Relaxed structures from a DFT study of P on O's site in NbO2 (I41/a)

They can include metastable forms and reference structures, such as a clean host or a free molecule. Learned potentials proposed many of the starting structures, and made any amorphous part.

A periodic cell (Nb32O63P, net moment 1 μB), relaxed in DD-RSH-CAM with forces of up to 0.11 eV/Å left:
96
Lattice="-6.8629 -6.8629 -2.9952 -6.8629 6.8629 -2.9952 0 0 -11.981" pbc="T T T"
P -12.666 0.198 -16.579
O -10.653 -1.706 -15.078
O -10.133 1.72 -14.952
O -7.066 1.651 -14.963
Nb -8.724 -1.696 -14.82
Nb -5.156 -1.584 -13.701
Nb -8.601 1.817 -13.658
Nb -5.097 4.769 -13.702
O -8.476 -3.224 -13.532
O -12.017 0.334 -13.48
O -5.16 2.872 -13.491
Nb -8.209 -5.347 -13.448
O -5.192 -3.529 -13.392
O -8.585 -0.197 -13.418
O -5.089 0.322 -13.442
O -8.6 3.703 -13.429
Nb -12.02 -1.573 -13.346
Nb -8.446 -1.743 -12.163
Nb -5.267 -5.015 -12.097
Nb -1.854 -1.779 -12.145
O -3.766 -1.777 -12.007
O -10.492 -1.734 -11.97
O -6.537 -1.675 -11.967
O -9.979 1.683 -11.995
O -2.94 1.68 -11.965
O -7.173 1.681 -11.938
O -6.519 4.976 -11.941
O -7.26 -4.937 -11.781
Nb -11.87 1.703 -11.813
Nb -5.319 1.667 -11.814
Nb -8.434 5.111 -11.842
O -5.027 3.213 -10.556
O -8.649 -3.078 -10.471
O -1.666 -0.477 -10.533
O -8.609 -0.339 -10.5
O -12.052 0.167 -10.456
O -5.057 0.203 -10.492
O -8.617 3.599 -10.53
O -5.151 -3.737 -10.373
Nb -8.62 -4.993 -10.256
Nb -5.156 -1.833 -10.338
Nb -8.599 1.561 -10.303
Nb -4.926 1.729 -9.162
O -3.011 1.681 -9.057
O -7.081 -5.15 -9.016
O -10.657 -1.707 -8.976
O -6.688 -1.683 -9.035
O -3.639 -1.725 -9.011
O -10.125 1.738 -8.968
O -7.047 1.726 -9.011
O -6.668 5.111 -8.993
Nb -8.753 -1.709 -8.829
Nb -5.16 -1.552 -7.694
Nb -8.573 1.857 -7.691
Nb -5.151 5.018 -7.688
O -1.678 -0.194 -7.557
O -12.023 0.387 -7.568
O -5.177 -3.613 -7.509
O -8.582 -3.238 -7.481
O -8.628 -0.171 -7.464
O -5.141 0.362 -7.522
O -5.132 3.089 -7.498
O -8.586 3.77 -7.51
Nb -12.054 -1.506 -7.323
Nb -5.304 -5.134 -6.208
Nb -8.435 -1.699 -6.189
Nb -1.869 -1.722 -6.193
O -7.249 -5.148 -5.999
O -10.512 -1.805 -6.024
O -6.546 -1.686 -6.035
O -3.76 -1.701 -6.03
O -10.017 1.75 -6.019
O -7.228 1.709 -6.021
O -3.271 1.69 -5.98
O -6.524 5.129 -6
Nb -5.328 1.742 -5.864
Nb -8.44 5.128 -5.84
O -5.223 -3.694 -4.669
Nb -1.723 1.554 -4.658
O -8.665 -3.061 -4.557
O -8.638 -0.307 -4.564
O -5.162 0.189 -4.631
O -8.626 3.574 -4.626
Nb -8.679 -4.971 -4.453
O -1.707 -0.344 -4.511
O -5.121 3.199 -4.523
Nb -5.159 -1.801 -4.357
Nb -8.605 1.592 -4.331
O -7.226 -4.958 -3.235
Nb -5.078 1.649 -3.209
O -3.62 -1.686 -3.066
O -6.711 -1.646 -3.089
Nb -5.002 -4.928 -2.966
O -3.109 1.683 -3.007
O -6.685 4.805 -3.046
O -1.684 -0.244 -1.492

A periodic cell (Nb32O63P, charge -1), relaxed in DD-RSH-CAM with forces of up to 0.16 eV/Å left:
96
Lattice="-6.8629 -6.8629 -2.9952 -6.8629 6.8629 -2.9952 0 0 -11.981" pbc="T T T"
P -12.042 0.214 -16.53
O -7.052 -4.986 -15.012
O -10.632 -1.843 -15.023
O -7.051 1.702 -14.946
O -10.074 1.813 -14.924
Nb -8.737 -1.706 -14.811
Nb -5.135 4.7 -13.766
Nb -5.144 -1.79 -13.688
Nb -8.576 1.865 -13.648
O -8.586 -0.177 -13.461
O -5.147 0.256 -13.493
O -8.582 3.774 -13.46
O -8.555 -3.222 -13.443
O -12.024 0.264 -13.415
O -5.139 2.817 -13.44
O -5.152 -3.653 -13.164
Nb -8.45 -1.696 -12.153
Nb -1.846 -1.711 -12.163
O -10.424 -1.716 -11.962
O -3.748 -1.669 -11.951
O -9.952 1.706 -11.995
O -7.195 1.66 -11.95
O -3.214 1.668 -11.99
O -6.513 5.014 -12.02
Nb -5.343 -5.192 -11.878
O -7.273 -5.044 -11.923
O -6.512 -1.64 -11.938
Nb -5.322 1.445 -11.949
Nb -11.851 1.696 -11.797
Nb -8.4 5.152 -11.84
Nb -1.693 1.605 -10.67
O -5.155 3.041 -10.721
O -8.622 3.627 -10.551
O -8.593 -3.071 -10.463
O -8.589 -0.305 -10.47
O -1.645 -0.312 -10.497
O -12.019 0.147 -10.508
O -5.123 0.371 -10.4
Nb -8.591 -4.986 -10.303
O -5.133 -3.67 -10.307
Nb -5.145 -1.799 -10.303
Nb -8.606 1.593 -10.298
Nb -5.14 5.034 -10.318
O -7.054 -5.138 -9.044
O -10.627 -1.721 -8.991
O -6.676 -1.645 -9.012
O -3.619 -1.649 -9.006
O -7.057 1.793 -9.006
O -3.133 1.803 -9.021
Nb -5.007 2.027 -8.986
O -6.719 5.095 -8.988
O -10.114 1.725 -8.939
Nb -8.719 -1.701 -8.808
Nb -8.585 1.885 -7.65
Nb -5.145 5 -7.734
Nb -5.135 -1.522 -7.645
O -1.711 -0.169 -7.562
O -5.164 -3.626 -7.506
O -8.535 -3.238 -7.467
O -12.007 0.363 -7.516
O -5.15 0.396 -7.545
O -8.574 3.788 -7.501
Nb -12.015 -1.508 -7.371
O -8.612 -0.167 -7.443
O -5.135 3.056 -7.318
Nb -5.302 -5.168 -6.209
Nb -8.431 -1.704 -6.158
Nb -1.842 -1.699 -6.194
O -7.203 -5.161 -5.991
O -10.482 -1.888 -6.029
O -6.528 -1.69 -5.991
O -3.768 -1.699 -6.005
O -7.219 1.703 -5.998
O -3.249 1.694 -5.996
O -9.975 1.88 -6.028
O -6.508 5.131 -6.013
Nb -5.318 1.691 -5.773
Nb -8.432 5.162 -5.833
O -5.172 -3.765 -4.688
Nb -1.704 1.582 -4.673
O -8.592 -3.087 -4.526
O -8.653 -0.308 -4.523
O -1.687 -0.319 -4.51
O -5.158 0.147 -4.506
O -5.158 3.19 -4.491
O -8.576 3.628 -4.544
Nb -8.567 -4.988 -4.331
Nb -5.148 -1.864 -4.298
Nb -8.588 1.605 -4.292
Nb -4.976 1.642 -3.177
O -6.719 -1.729 -3.035
O -3.567 -1.684 -3.039
O -3.084 1.686 -3.004
O -6.681 4.96 -3.007
Nb -4.987 -4.701 -2.912
O -1.647 -0.183 -1.511
